## tetragonal C2CuRb [No. 123]
PET-MAD-S 1.6 (machine-learned potential) results
atomic volume: 25 Å3/atom
expt.: volume = 24.47 Å³/atom (diffraction)

## cubic AlCo4Nb [No. 216], 1 + 1 superlattice
PBEsol results
atomic volume: 12 Å3/atom